At the PET-OMat-S (machine-learned potential) level, PbGeSSe (Pmm2) shows a V/N of 27 Å³ per atom.
At the PET-OMat-S+D3(BJ) (machine-learned potential) level, 1T-SnSe2 (P-3m1) (remark: without LO-TO splitting) shows an ω_max(Γ) of 247 1/cm.
According to PET-OMat-S (machine-learned potential), MoNb6N7 (R-3m) has a ΔE_f of -0.8 eV per atom.
At the optB88-vdW level, delafossite ScCuO2 (R-3m) shows a calculated E_gap of 2.1 eV. Experiment gives it an optical gap of 3.88 eV (3-layer polytype, powder, UV-vis absorption spectra).
At the LDA level, SnTiS3Se (P3m1) shows a calculated E_gap of 0.0 eV.
At the WC level, GaInTe3 (C2/m) shows a V/N of 31 Å³ per atom.
According to MEAM (force field), CoFe2 (Fmmm) (biaxially strained by +1.5% in the (010) plane) has a V/N of 12 Å³ per atom.
According to PBEsol, GaAl2P2As (P3m1) (remark: without LO-TO splitting) has an ω_max(Γ) of 438 1/cm.
According to HSE06@PBE, NbTaO5 (P2/m) (sheared by +2.25% between the [010] and [100] axes) (remark: doubtful: the cells may differ in a second way, such as a distortion that only some of them made, so their differences needn't come from the stated change) has a calculated E_gap of 3.8 eV.
According to PBEsol, GaAuSeTe (I2_12_12_1) (remark: without LO-TO splitting) has an ω_max(Γ) of 213 1/cm.
According to PBE, GaInO3 (R-3) (biaxially strained by -2% in the (0001) plane) (remark: without LO-TO splitting) has an ω_max(Γ) of 634 1/cm.
At the MACE-MPA-0 (machine-learned potential) level, MnLa2SiO6 (P4/mmm) shows a V/N of 12 Å³ per atom.